Calculated properties

formula & space group & system & method & remark & result & experiment \\
\hline
FeSi-type RuSi & P213 & -2.25% biaxial strain in the (001) plane & GGA-PBEsol & doubtful: the gap is so narrow that the bands may be crossed or inverted & calculated smallest direct gap 0.274 eV & unstrained RuSi (P213): band gap = 0.26 eV (electrical transport) \\
GeSSe & - & two-dimensional (2D) nanosheet, isotropic in-plane strain of -3% & GGA-PBE & doubtful: the k-mesh, or the interpolation on it, may be too coarse & lowest Γ-point phonon frequency excluding acoustic modes (imaginary reported as negative) 123.1 cm⁻¹ & - \\
ordered Ba0.5Sr0.5TiO3 & Cm & - & HSEsol & - & calculated smallest direct gap 4.018 eV & Ba0.5Sr0.5TiO3 (alloy, Pm-3m): smallest direct gap = 3.96 eV (film, optical transmittance) \\
zinc-blende aluminum arsenide & - & [111] axis strained uniaxially by +1.5% & GGA-PBE & - & electron band mass 0.33 m_0 & unstrained AlAs (F-43m): electron mass = 0.71 m_e (low temperature) \\
GeIrPd & P63/mmc & - & LDA & - & density of states within about 0.2 eV of the Fermi energy 0.551 states/eV per atom & - \\
ordered Mg0.25Zn0.75O & P3m1 & [0001] axis strained uniaxially by +2% & GGA-PBEsol & - & lattice constant a 3.231 Å; c 10.57 Å; D_calc 4.942 g/cm^3; mean nearest-neighbor separation 1.977 Å; smallest first-neighbour distance of magnesium 1.964 Å; longest Mg bond length in the first coordination shell 1.993 Å & - \\
Ga6P5As & P-4m2 & +0.5% uniaxial strain along [100] & GGA-PBEsol & - & atomic volume 20.5 A^3/atom & - \\
ordered InTe0.25Se0.25S0.5 & P3m1 & - & PBE+D3(BJ) & - & ΔE_f -0.45 eV per atom & - \\
O9TeW2 & Cmmm & sheared by +3% between the [100] and [001] axes & PET-OMat-S (machine-learned potential) & - & ΔE vs. the undeformed cell 2.588 meV/atom; shearing stress (τ) 1.794 GPa & - \\
Mg2CdZnO4 & Amm2 & - & GGA-PBE & - & atomic volume 14.0 A^3/atom & - \\
VO2 & I4/mmm & spins ferromagnetic & GGA-PBE & doubtful: it includes the strain energy of another functional's geometry & ΔE_f -2.37 eV per atom & V2O4 (alpha, P21/c): formation enthalpy = -1427.2 kJ/mol (298 K) \\
aluminum nitride & - & two-dimensional (2D) nanosheet, isotropic in-plane strain of +0.8% & PET-OMat-S (machine-learned potential) & without LO-TO splitting & top zone-centre optical mode 828 cm⁻¹ & - \\
HfPtS4 & P2/m & - & LDA & - & calculated electronic band gap 0.59 eV & - \\
FeCoPdNi & Pmmm & - & PBE+D2 & - & density of states within about 0.2 eV of the Fermi energy 0.720 states/eV per atom; spin polarization near E_F -61.14 %; highest spin magnetic moment among all atomic sites 2.907 Bohr magnetons & - \\
ordered Cd0.6Hg0.4Te & R3m & - & MACE-MPA-0 (machine-learned potential) & - & ΔE_f -0.37 eV per atom & - \\
ordered Mg0.5Zn0.5Se & P3m1 & - & GGA-PBEsol & - & atomic volume 24.3 A^3/atom & - \\
RuCoSi2Sb2 & R3m & +0.5% biaxial strain in the (0001) plane & GGA-PBEsol & - & atomic volume 17.2 A^3/atom & - \\
2H-aluminium phosphide & - & -3.6% (11-20) biaxial strain & GFN1-xTB (tight binding) & - & atomic volume 20.6 A^3/atom & - \\
ordered Ge0.25Si0.75 & P-4m2 & - & HSE & - & calculated smallest direct gap 1.277 eV & - \\
BiTaBr8 & P2/m & - & PBE+D3(BJ) & doubtful & orientationally averaged electronic relative permittivity ε_r,∞ 6.249; n_∞ (orientational average) 2.500 & - \\
W2MoPd3Si3 & I4mm & - & PET-MAD-S 1.6 (machine-learned potential) & doubtful: it relaxed to a cell whose proportions differ from the given one's by over 8%; without LO-TO splitting & top zone-centre optical mode 404 cm⁻¹ & - \\
Co3Ir & P-6m2 & +1% (0001) biaxial strain & WC & - & magnetic moment 1.22 μB/atom & - \\
ordered Ge0.5Si2.5N4 & I-4 & +1.5% (100) biaxial strain & GGA-PBEsol & without LO-TO splitting & top zone-centre optical mode 919 cm⁻¹ & - \\
cesium sodium scandium chloride & P4/mmm & under 8 GPa pressure & r²SCAN & - & calculated electronic band gap 3.56 eV & - \\